Simulation summary

cubic Al4Ni3Y [Im-3m]; DFT-PBEsol; average volume per atom 14.7 Å3/atom
Li7TaO6 [R3], +2.4% biaxial strain in the (0001) plane; DFT-r2SCAN; average volume per atom 9.4 Å3/atom
Ga5AlP3Sb3 [P3m1]; r2SCAN+D3(BJ); computed VBM–CBM gap 0.00 eV
tetragonal Mo2WNb [P4/mmm]; DFT-r2SCAN (remark: without LO-TO splitting); highest-frequency Γ mode without LO–TO splitting 273 cm^-1
NbZr3C4 [Pmmm]; DFT-PBEsol; Debye temperature from elastic constants 736.6 K
CdHg2In3Sb3Se3 [Cm], on the lattice of CdHg2In3Sb3S3; DFT-HSE06; computed Eg^dir 0.224 eV
Pb2Si5C [Cmm2], on the lattice of Sn2Si5C; TASK; computed VBM–CBM gap 0.00 eV
tetragonal ordered Mg0.25Cd0.25Zn0.5S [I-42m], uniaxial strain ε = -0.75% along [110]; DFT-r2SCAN; computed Eg^dir 2.596 eV
hexagonal AgYP [P-6m2]; HISS; c13 44.18 GPa; c33 146.1 GPa; c44 54.66 GPa; polycrystalline Poisson's ratio ν (Hill average) 0.333; speed of sound (longitudinal, polycrystalline) 4.880 km/s; transverse wave speed cT in a polycrystalline solid 2.444 km/s
tetragonal SnCeO4 [P4/mmm], biaxial ε∥ = -1.5%, (001) plane; rev-vdW-DF2; average volume per atom 12.5 Å3/atom
HfTiZn4 [Pmmm]; DFT-PBEsol; average volume per atom 15.4 Å3/atom
TiPtAl2 [Fm-3m]; DFT-PBEsol; bulk modulus B 153 GPa
Zn5SSe3Te [R3m]; Stillinger-Weber (force field); modulus of rigidity (Hill average) 33.18 GPa; Hill-averaged Young's modulus 87.54 GPa; c11 144.7 GPa; c12 66.92 GPa; c13 50.04 GPa; c33 113.0 GPa
orthorhombic Al3CoRu2 [Cmmm]; DFT (LDA); E_form -0.65 eV/atom
ZrTiAl6 [P-6m2]; DFT-PBEsol; intrinsic resistivity at 300 K 30.0 μΩ-cm
tetragonal ordered Sn0.8Ge0.2Te [I4]; DFT (LDA) (remark: doubtful: it includes the strain energy of another functional's geometry); E_form -0.23 eV/atom
orthorhombic HfSi [Cmcm]; DFT-HSE06 (remark: doubtful: it includes the strain energy of another functional's geometry); E_form -0.89 eV/atom; vs observed: HfSi (Pnma): formation enthalpy -142 kJ/mol (298 K)
palmierite-type V2Sr3O8, biaxial ε∥ = -3%, (10-10) plane; LC-ωPBE; computed VBM–CBM gap 10.80 eV; vs observed: unstrained V2Sr3O8 (R-3m): band gap 3.45 eV (powder, 295 K, UV-visible diffuse reflectance)
tetragonal ordered Sn0.5Ge0.5O [P4/nmm], uniaxial strain ε = +1% along [100]; DFT-r2SCAN; computed Eg^dir 2.280 eV
monoclinic InMgAgSe3 [Cm]; DFT (LDA) (remark: doubtful: it includes the strain energy of another functional's geometry); E_form -0.60 eV/atom
Zr2S [P63/mmc]; PET-OMAD-S (machine-learned potential); c44 56.02 GPa; polycrystalline Poisson's ratio ν (Hill average) 0.311; speed of sound (longitudinal, polycrystalline) 5.389 km/s; transverse wave speed cT in a polycrystalline solid 2.823 km/s; Debye temperature from elastic constants 348.1 K
tetragonal AlLaLi2O4 [I-42m]; DFT-PBEsol (remark: doubtful: two programs disagree under PBEsol); electron band mass 0.86 m_0
triclinic Si3CO8 [P1]; DFT-HSE06; computed VBM–CBM gap 7.91 eV
tetragonal RhBaSi3 [I4mm]; SevenNet-0 (machine-learned potential); modulus of rigidity (Hill average) 23.66 GPa; Hill-averaged Young's modulus 65.29 GPa; c11 117.0 GPa; c12 72.57 GPa; c13 78.11 GPa; c33 125.4 GPa
CsHf2N3 [P-3m1]; PET-OMAD-S (machine-learned potential); average volume per atom 14.8 Å3/atom
CsTaO3 [Pm-3m]; DFT-PBEsol; modulus of rigidity (Hill average) 128.1 GPa; Hill-averaged Young's modulus 315.1 GPa; c11 389.5 GPa; c12 97.32 GPa; c44 117.3 GPa
tetragonal AlAgPdPt [P4mm]; DFT-PBEsol; bulk modulus B 173 GPa
trigonal Ga2InN2As [P3m1], pressurized to 15 GPa; DFT-PBEsol; softest optical mode frequency at q = 0 (negative if unstable) 40.25 cm^-1
Mo4Si2CN [P-3m1]; r2SCAN-L; E_form -0.10 eV/atom
orthorhombic ZnCa3O4 [Cmmm], -2.4% [001] uniaxial strain, lateral dimensions fixed; DFT-PBEsol; strain-induced change in total energy 5.307 meV atom⁻¹; uniaxial normal stress (compression negative) -5.810 GPa
monoclinic ScSbSe3 [P21/m]; r2SCAN+D3(BJ); average volume per atom 26.2 Å3/atom
orthorhombic Au2SiTe3 [Cmc21]; r2SCAN+D3(BJ); softest optical mode frequency at q = 0 (negative if unstable) 17.01 cm^-1